Computed values

Compound  Symmetry  System  expt.  Functional  Remark  Result
WMnS$_2$Se$_2$  #164  -  -  rev-vdW-DF2  -  computed electronic band gap 0.00 eV
Hf2PtTe6  R-3  -  -  rev-vdW-DF2  -  density of states within about 0.2 eV of the Fermi energy 0.391 states/eV per atom; G$_{VRH}$ 12.49 GPa; Young's modulus (Voigt–Reuss–Hill average) 32.20 GPa; c$_{11}$ 56.93 GPa; c$_{12}$ 22.70 GPa; c$_{13}$ 13.57 GPa
Sc3CrN4  P2/c  -  -  DFT-r2SCAN  not the ground state  magnetic moment per atom 0.37 Bohr magnetons per atom
TiSiGe  #38  -  -  DFT-PBEsol  -  density of states within about 0.2 eV of the Fermi energy 0.275 states/eV per atom
Al$_4$Cu$_3$IrTa$_4$  #38  at 10 GPa  -  DFT-r2SCAN  -  lattice parameter a 7.958 Å; b lattice parameter 4.953 Å; unit-cell edge length c 8.502 Å; crystallographic density D$_x$ 12.04 g/cm3; ⟨d$_{NN}$⟩ 2.534 Å
C3H6N8O  P21/c  at 4 GPa  C3H6N8O (P21/c) at ambient pressure: volume = 9.62 Å³/atom (116 K, diffraction)  r2SCAN+D3(BJ)  -  cell volume per atom 8.1 Å^3/atom
ZnNi$_4$O$_8$  #166  -  -  PBEsol+DMFT  -  largest long-lived d-shell local moment in the paramagnetic state 1.794 μB; max. instantaneous d moment 1.857 μB
Al$_3$PAs$_2$  #119  -  -  DFT (LDA)  -  cell volume per atom 21.5 Å^3/atom
Fe$_3$CeB$_2$  #191  -  -  SOGGA  -  density of states within about 0.2 eV of the Fermi energy 1.028 states/eV per atom; near-E$_F$ spin polarization -33.16 %; maximum site-projected spin moment 0.246 μB
RhAl2  Fm-3m  -  -  DFT-r2SCAN  -  ΔE$_f$ -0.73 eV atom⁻¹
In$_2$Ag$_2$Cu  #164  -  -  MACE-MPA-0 (machine-learned potential)  -  ΔE$_f$ 0.05 eV atom⁻¹
TiPtGeSi  #99  -  -  DFT-HSE06  -  bulk modulus 156 GPa
HfGeO4  C2/m  -  -  GW (G₀W₀@HSE06)  -  strong-absorption edge at α = 10 × 10⁴ cm⁻¹ 7.349 eV; R at 589 nm 8.231 %; refractive index n (λ = 589 nm) 1.805; 589 nm extinction coefficient 0.000; refractive index n (λ = 193 nm) 2.091; 193 nm extinction coefficient 0.001
ordered GaTe$_{0.5}$Se$_{0.5}$  #186  -  -  rev-vdW-DF2  without LO-TO splitting  highest Γ-point phonon frequency 283 cm^-1
Zn2Fe3Ge  R-3m  -  -  DFT-r2SCAN  -  density of states within about 0.2 eV of the Fermi energy 0.668 states/eV per atom; near-E$_F$ spin polarization -56.81 %; maximum site-projected spin moment 2.313 μB
Fe$_4$As$_3$PSe$_4$  #2  P$\bar{1}$ chemical order, 40% hetero-pairs  -  DFT-r2SCAN  -  ΔE$_f$ -0.22 eV atom⁻¹
C$_{14}$H$_8$S$_6$  #14  at 4 GPa  -  rVV10  -  lowest optical-branch frequency at the BZ center (negative for an imaginary mode) 21.74 cm^-1
Si$_2$H$_7$NS  #9  -0.75% isotropic strain within the (001) plane  -  r2SCAN+rVV10  doubtful: the cells may differ in a second way, such as a distortion that only some of them made, so their differences needn't come from the stated change  unit-cell edge length c 8.287 Å; crystallographic density D$_x$ 1.400 g/cm3; ε$_{zz}$ (z normal to the (001) plane) 0.797 %
Al$_4$S$_4$BrClI$_2$  #1  -  -  vdW-DF2  -  ΔE$_f$ -1.34 eV atom⁻¹
Hf2Ti2IrCu  P4/mmm  -3.6% biaxial strain in the (001) plane, other dimensions held  -  DFT-HSE06  -  computed electronic band gap 0.00 eV
IrZr$_2$  #140  -  -  DFT-PBEsol  -  cell volume per atom 19.7 Å^3/atom
Ca$_2$Sr$_2$SiGe  #74  +3% isotropic strain within the (001) plane  -  CHGNet 0.3.0+D3(BJ) (machine-learned potential)  -  strain energy 6.985 meV/atom; direction-averaged in-plane stress σ$_{ip}$ (positive for tension) 1.213 GPa
Sr$_3$BaSeTe$_3$  #38  -  -  DFT-PBEsol  -  cell volume per atom 35.9 Å^3/atom
Sr3Cu2Fe2O5S2  I4/mmm  -  -  DFT-PBEsol  -  magnetic moment per atom 0.51 Bohr magnetons per atom
VBiSe$_4$  #12  -  -  BEEF-vdW  -  density of states within about 0.2 eV of the Fermi energy 0.636 states/eV per atom; near-E$_F$ spin polarization 43.07 %; maximum site-projected spin moment 0.922 μB
RuTa$_5$  #12  -0.5% isotropic strain within the (001) plane  -  DFT-r2SCAN  -  largest Ta–ligand distance in the first coordination shell 3.329 Å; ε$_{zz}$ (z normal to the (001) plane) 0.478 %
gadolinium trihydride  #194  +1% isotropic strain within the (0001) plane  unstrained GdH3 (P-3c1): volume = 10.13 Å³/atom (diffraction)  PET-OMat-S (machine-learned potential)  -  cell volume per atom 10.3 Å^3/atom
W$_4$VGe$_3$  #140  +1.5% biaxial (001) strain at constant perpendicular cell length  -  DFT-r2SCAN  doubtful: the average over energy may be far from the value at the Fermi level itself, and can even change the other way  density of states within about 0.4 eV of the Fermi energy 0.506 states/eV per atom
tin(II) bromide  #136  -  -  Hartree-Fock  doubtful: it includes the strain energy of another functional's geometry  relative total energy (Pnma phase taken as zero) 1.04 meV/atom
IrLiCsCl$_6$  #149  -  -  MACE-MPA-0 (machine-learned potential)  -  lowest optical-branch frequency at the BZ center (negative for an imaginary mode) 36.37 cm^-1
gadolinium oxychloride  #129  ε = +3% along [001], all other strain components zero  -  DFT-r2SCAN  -  magnetic moment per atom 2.33 Bohr magnetons per atom
Cu$_3$Pd$_4$Ge  #139  +1.2% isotropic strain within the (001) plane  -  DFT-r2SCAN  -  density of states within about 0.2 eV of the Fermi energy 0.307 states/eV per atom; strain energy 2.104 meV/atom; direction-averaged in-plane stress σ$_{ip}$ (positive for tension) 2.170 GPa